Calculated properties

Task: estimate the r²SCAN result for intermetallic Fe5Ga (#65).
Answer: atomic volume 12 Å³ per atom

Q: What does PBEsol+D3(BJ) give for barium silver oxide (BaAgO2) (#123)?
A: The atomic volume is 16 Å³ per atom.

Q: What does AM05 give for ZrSiC2 (#156) (+2.4% (0001) biaxial strain)?
A: The atomic volume is 13 Å³ per atom.

Task: estimate the LDA result for zinc bismuth chloride (ZnBiCl) (#63).
Answer: atomic volume 27 Å³ per atom

Task: estimate the SG4 result for strontium copper oxide (SrCuO2) (#63).
Answer: atomic volume 14 Å³ per atom

Task: estimate the rigid-ion Morse (force field) result for BaSr2CaO4 (Cmmm) (-0.8% biaxial strain in the (001) plane).
Answer: atomic volume 17 Å³ per atom

Task: estimate the MACE-MPA-0 (machine-learned potential) result for TlGaPBi (#9).
Answer: atomic volume 30 Å³ per atom

Q: What does rVV10 give for GeTe (I4/m)?
A: The atomic volume is 35 Å³ per atom.
As measured, GeTe (Fm-3m) has a volume of 27.27 Å³/atom (diffraction).